formula & space group & functional & result & observed \\
\hline
tetragonal ordered Mg0.5Cd0.5SiP2 & I-4 & hybrid DFT (HSE06) & calculated smallest valence-to-conduction band separation at the same k-point 2.11 eV & - \\
orthorhombic Ca3FeGe2O8 & Pmc21 & r2SCAN+U & calculated smallest valence-to-conduction band separation at the same k-point 2.39 eV & - \\
orthorhombic CdBeS2 & Pna21 & hybrid DFT (HSE06) & calculated smallest valence-to-conduction band separation at the same k-point 3.63 eV & - \\
tetragonal Cd4OF6 & P42/nmc & hybrid DFT (HSE06) & calculated smallest valence-to-conduction band separation at the same k-point 3.72 eV; calculated band gap with SOC 3.69 eV & - \\
tetragonal K2HgGeTe4 & I-42m & hybrid DFT (HSE06) & calculated smallest valence-to-conduction band separation at the same k-point 1.31 eV; calculated band gap with SOC 0.92 eV; calculated density 5.19 g/cm³; decomposition energy ΔEd (compound minus competing phases) 0 meV per atom & - \\
rhombohedral ordered Mg0.5Hg0.5Te & R3m & r2SCANh & calculated smallest valence-to-conduction band separation at the same k-point 1.07 eV; calculated band gap with SOC 0.80 eV; calculated density 5.80 g/cm³; decomposition energy ΔEd (compound minus competing phases) 10 meV per atom & - \\
chalcopyrite LiInTe2 & I-42d & hybrid DFT (HSE06) & calculated smallest valence-to-conduction band separation at the same k-point 2.24 eV & band gap 1.5 eV (tetragonal, direct) \\
hexagonal BaAl12O19 & P63mc & hybrid DFT (HSE06) & calculated smallest valence-to-conduction band separation at the same k-point 6.72 eV; calculated band gap with SOC 6.72 eV & - \\
tetragonal ordered Cd0.2Zn0.8Te & I-4 & hybrid DFT (HSE06) & calculated smallest valence-to-conduction band separation at the same k-point 2.00 eV; calculated band gap with SOC 1.69 eV; calculated density 5.57 g/cm³; decomposition energy ΔEd (compound minus competing phases) 5 meV per atom & - \\
orthorhombic Bi2ZnO5 & Pbca & hybrid DFT (HSE06) & calculated smallest valence-to-conduction band separation at the same k-point 1.40 eV & - \\
monoclinic LuYO2(O2) & Cm & hybrid DFT (HSE06) & calculated smallest valence-to-conduction band separation at the same k-point 5.96 eV & - \\
rhombohedral SrGa2N2 & R-3m & hybrid DFT (HSE06) & calculated smallest valence-to-conduction band separation at the same k-point 1.77 eV & - \\
tetragonal Al2SiO5 & I41/amd & hybrid DFT (HSE06) & calculated smallest valence-to-conduction band separation at the same k-point 7.61 eV & Al2SiO5 (Pnma): band gap 9.1 eV (single crystal, XPS valence edge plus core-level electron energy loss onset) \\
rhombohedral GaC3NH12 & R3m & hybrid DFT (HSE06) & calculated smallest valence-to-conduction band separation at the same k-point 6.97 eV & - \\
monoclinic Tl2BiSbTe4 & P2/m & hybrid DFT (HSE06) & calculated smallest valence-to-conduction band separation at the same k-point 0.46 eV & - \\
cubic Sc3Al5O12 & Ia-3d & hybrid DFT (HSE06) & calculated smallest valence-to-conduction band separation at the same k-point 5.87 eV & - \\
CsZnAuSe2 & Cmme & hybrid DFT (HSE06) & calculated smallest valence-to-conduction band separation at the same k-point 2.81 eV & - \\
monoclinic GaAl2Te3 & C2/m & hybrid DFT (HSE06) & calculated smallest valence-to-conduction band separation at the same k-point 2.13 eV & - \\
rhombohedral Li5NCl2 & R-3m & hybrid DFT (HSE06) & calculated smallest valence-to-conduction band separation at the same k-point 3.15 eV & - \\
orthorhombic ZnAs & Pbca & hybrid DFT (HSE06) & calculated smallest valence-to-conduction band separation at the same k-point 1.39 eV; calculated band gap with SOC 0.90 eV & band gap 0.9 eV (diffuse reflectance) \\
tetragonal Cu2MgSnTe4 & I-4 & hybrid DFT (HSE06) & calculated smallest valence-to-conduction band separation at the same k-point 0.80 eV & - \\
SrGa2S4 & Cccm & hybrid DFT (HSE06) & calculated smallest valence-to-conduction band separation at the same k-point 3.94 eV & - \\
NaNbS2 & P63/mmc & hybrid DFT (HSE06) & calculated smallest valence-to-conduction band separation at the same k-point 1.82 eV & - \\
Cd2ZnSe3 & Imm2 & hybrid DFT (HSE06) & calculated smallest valence-to-conduction band separation at the same k-point 1.65 eV; calculated band gap with SOC 1.53 eV; calculated density 5.42 g/cm³; decomposition energy ΔEd (compound minus competing phases) 8 meV per atom & Cd2ZnSe3 (alloy, P63mc): band gap 1.99 eV (295 K, photoluminescence) \\
tetragonal Ag2BeSiTe4 & I-4 & HSEsol & calculated smallest valence-to-conduction band separation at the same k-point 1.90 eV; calculated density 5.84 g/cm³; decomposition energy ΔEd (compound minus competing phases) -13 meV per atom & - \\
rhombohedral Te4O9 & R-3 & HSE06+D3 & calculated smallest valence-to-conduction band separation at the same k-point 3.89 eV; calculated density 6.08 g/cm³; decomposition energy ΔEd (compound minus competing phases) -7 meV per atom & density 5.9 g/cm³ (single crystal) \\
rhombohedral Th3N4 & R-3m & DFT (r2SCAN) & calculated smallest valence-to-conduction band separation at the same k-point 2.20 eV & - \\
tetragonal Cd3BeO4 & I-42m & hybrid DFT (HSE06) & calculated smallest valence-to-conduction band separation at the same k-point 1.78 eV & - \\
tetragonal Sr3AlO4F & I4/mcm & hybrid DFT (HSE06) & calculated smallest valence-to-conduction band separation at the same k-point 6.42 eV & - \\
monoclinic CaPb2UO6 & P21/c & DFT (r2SCAN) & calculated smallest valence-to-conduction band separation at the same k-point 1.91 eV & - \\
hawleyite (CdS) & - & hybrid DFT (HSE06) & calculated smallest valence-to-conduction band separation at the same k-point 2.10 eV; calculated density 4.70 g/cm³; decomposition energy ΔEd (compound minus competing phases) -429 meV per atom & band gap 2.4 eV (sphalerite), density 4.82 g/cm³ (cubic) \\
beta-V2O5 & - & hybrid DFT (HSE06) & calculated smallest valence-to-conduction band separation at the same k-point 3.22 eV & V2O5 (Pmmn): smallest direct gap 2.3 eV (powder, diffuse reflectance) \\